Compound, Space group, Case, Theory, Result, experiment
Bi2Sb2STe5, R3m, +1% uniaxial strain along [11-20], rev-vdW-DF2, strain energy Es 0.480 meV/atom; uniaxial stress (tension positive) 0.479 GPa, -
C2 N2 Sn1 Te2, "P-1, no. 2", -, HSE06, theoretical E_gap 2.3 eV, -
Ba2 Cu3 Fe1 Ga10, "Cm, no. 8", -, HSE06, cell volume per atom 19 Å^3/atom, -
Al2 Co2 Pt1 Ti1, "Amm2, no. 38", on the lattice of TiCo2NiAl2, PBEsol, theoretical E_gap 0.0 eV, -
C12H4I4O2S4, "P-1, no. 2", -, r²SCAN+rVV10, cell volume per atom 17 Å^3/atom, "volume = 17.76 Å³/atom (300 K, diffraction)"
CH3SiNO, "Pnma, no. 62", at 4 GPa, r²SCAN+D3(BJ), cell volume per atom 10 Å^3/atom, -
Ni4 Sb1 Sn3, "Cm, no. 8", -, PBEsol, formation energy from the elements -0.3 eV per atom, -
Br12 Ni1 Ta2, "P-1, no. 2", -, r2SCAN, harmonic mean of the directional hole effective masses 0.810 m₀; maximum spin magnetic moment on a single atom 1.532 μB, -